Calculated properties

Formula, Space group, Theory, Remark, Result, measured
Li10Mn2O7, I-4m2, DFT (r2SCAN), -, "largest local moment 3.86 μB; μ_0M_s 0.00 T; lowest energy among non-FM spin configurations, referenced to FM -242 meV per magnetic atom", -
Mg2FeCoSi2, Pmc2_1, DFT (r2SCAN), the magnetic order is undecided, "largest local moment 2.16 μB; μ_0M_s 0.25 T; absolute spin polarisation at the Fermi level 13 %; lowest energy among non-FM spin configurations, referenced to FM 3 meV per magnetic atom", -
K2MnWO5, P4mm, r2SCAN+U, -, "largest local moment 4.04 μB; μ_0M_s 0.00 T; lowest energy among non-FM spin configurations, referenced to FM -18 meV per magnetic atom", -
sodium tetrafluoroferrate (NaFeF4), R-3, DFT (r2SCAN), -, "largest local moment 4.00 μB; μ_0M_s 0.00 T; lowest energy among non-FM spin configurations, referenced to FM -120 meV per magnetic atom", -
CsFeO2, I-42d, DFT (r2SCAN), -, "largest local moment 3.48 μB; μ_0M_s 0.00 T; lowest energy among non-FM spin configurations, referenced to FM -487.5 meV per magnetic atom", "CsFeO2 (Pbca): ordered moment = 3.9 μB (for Fe, neutron powder diffraction)"
Y2NiPtO6, P2_1/c, DFT (PBE), -, "largest local moment 1.45 μB; μ_0M_s 0.20 T; lowest energy among non-FM spin configurations, referenced to FM 5 meV per magnetic atom", -
Bi2MnS4, P-1, DFT (PBE), -, "largest local moment 4.13 μB; μ_0M_s 0.00 T; lowest energy among non-FM spin configurations, referenced to FM -37 meV per magnetic atom", -
Na2RuNbO6, R-3, DFT (r2SCAN), -, largest local moment 1.58 μB; μ_0M_s 0.28 T, -
delafossite cuprous ferrite, R-3m, r2SCAN+rVV10, -, "largest local moment 3.85 μB; μ_0M_s 0.00 T; lowest energy among non-FM spin configurations, referenced to FM -35 meV per magnetic atom", "ordered moment = 4.4 μB (for Fe, by neutron diffraction), saturation moment per atom = 1.25 μB (delafossite, rhombohedral, powder, in a saturating field, 8 K, pulsed-field magnetization)"
BaMnCl5, P4/mmm, r2SCAN+U, -, "largest local moment 3.93 μB; μ_0M_s 0.22 T; absolute spin polarisation at the Fermi level 100 %; lowest energy among non-FM spin configurations, referenced to FM 24.6 meV per magnetic atom", -
CrOsO4, Pnc2, DFT (r2SCAN), -, largest local moment 2.25 μB; μ_0M_s 0.00 T, -
Th3U2Pd2Pt13, C2/m, r2SCAN+rVV10, -, "largest local moment 1.76 μB; μ_0M_s 0.00 T; absolute spin polarisation at the Fermi level 0.0 %; lowest energy among non-FM spin configurations, referenced to FM -17 meV per magnetic atom", -
Sr3Mn2O6(O2), Cm, r2SCAN+U, -, "largest local moment 2.49 μB; μ_0M_s 0.00 T; lowest energy among non-FM spin configurations, referenced to FM -25 meV per magnetic atom", -
double perovskite Sr2CrRuO6, Fm-3m, DFT (r2SCAN), -, "largest local moment 2.14 μB; μ_0M_s 0.00 T; lowest energy among non-FM spin configurations, referenced to FM -330 meV per magnetic atom", -
L12 FePt3, -, DFT (PBE), -, "largest local moment 3.32 μB; μ_0M_s 0.00 T; absolute spin polarisation at the Fermi level 0.0 %; lowest energy among non-FM spin configurations, referenced to FM -76 meV per magnetic atom", "ordered moment = 3.3 μB (Cu3Au type, for Fe, atomically ordered, neutron diffraction); FePt3 (disordered fcc, Fm-3m): saturation moment per atom = 1 μB (disordered by cold working, low temperature)"
"hausmannite (manganese(II,III) oxide)", -, hybrid DFT (HSE06), -, "largest local moment 4.05 μB; μ_0M_s 0.00 T; lowest energy among non-FM spin configurations, referenced to FM -63 meV per magnetic atom", "ordered moment = 3.64 μB (hausmannite, for Mn, 4.7 K, octahedral B site), saturation magnetisation = 0.274 T (body-centred tetragonal, 0 K)"